First-principles data

monoclinic Cu$_2$In$_2$O$_5$ (P2/c); r2SCAN+U; atomic volume: 11.9 Å³ per atom [measured: Cu2In2O5 (Pna21): volume = 11.85 Å³/atom (diffraction)]
monoclinic Rb$_2$Bi$_2$NpS$_6$ (C2/m); r2SCAN+rVV10 shifted to the HSE06 gap; calculated optical absorption onset relative to E$_g$: 0.49 eV; direct optical absorption onset E$_{onset}$ at 10 μm⁻¹: 3.69 eV; direct optical absorption coefficient α at λ = 589 nm: 0.00 per μm; ideal solar cell efficiency for a 0.5 μm thick absorber with direct absorption only: 6.6 %
PdPtZn6 (P4/mmm); DFT (r2SCAN); electric field gradient V$_{zz}$ at Pd: 0.75 ×10²¹ V/m²; Pd-site field-gradient asymmetry parameter: 0.00; modulus of the palladium nuclear quadrupole coupling e²Qq/h: 12.0 MHz; max. NQR freq. (Pd): 3.61 MHz
Fe5Pt (Cmmm); DFT (r2SCAN); DOS(E$_F$): 0.38 per eV per atom
cubic Fe$_2$GaSi (Pm$\bar{3}$m); DFT (r2SCAN); net spin moment: 0.07 Bohr magnetons per atom
tetragonal NaMg$_4$Pd$_5$ (P4/mmm); DFT (r2SCAN); Pd 4d contribution to N(E$_F$) in states per eV per Pd atom: 0.11
tetragonal Mg$_5$InAl$_2$ (I4/mcm); DFT (r2SCAN); number of 5s electrons per indium atom in filled states: 1.7; occupied In 5s band center relative to the Fermi level: -5.74 eV; number of 5p electrons per indium atom in filled states: 3.5; occupied In 5p band center relative to the Fermi level: -2.38 eV; number of 3p electrons per aluminum atom in filled states: 3.2; occupied Al 3p band center relative to the Fermi level: -2.67 eV
LiYbAs (Pnma); hybrid DFT (HSE06); calculated bandgap energy: 1.05 eV
tetragonal MgAu$_5$Al (P4/mmm); DFT (r2SCAN); CIELAB lightness L*: 91; CIE a*: 1; b* value: 5; CIELAB chroma C*: 5
monoclinic La$_4$RuPd$_2$ (C2/m); DFT (r2SCAN); La 5d contribution to N(E$_F$) in states per eV per La atom: 0.74; La 4f contribution to N(E$_F$) in states per eV per La atom: 0.070; Ru 4d contribution to N(E$_F$) in states per eV per Ru atom: 0.20; Pd 4d contribution to N(E$_F$) in states per eV per Pd atom: 0.085
trigonal MnNiSb$_2$ (P$\bar{3}$m1); DFT (r2SCAN); shortest Ni–Sb bond length: 2.63 Å; shortest Mn–Ni bond length: 2.71 Å
Mg4NiIr (P4/mmm); DFT (r2SCAN); abs(m$_{spin}$) on Ni (SOC): 0.32 μ_B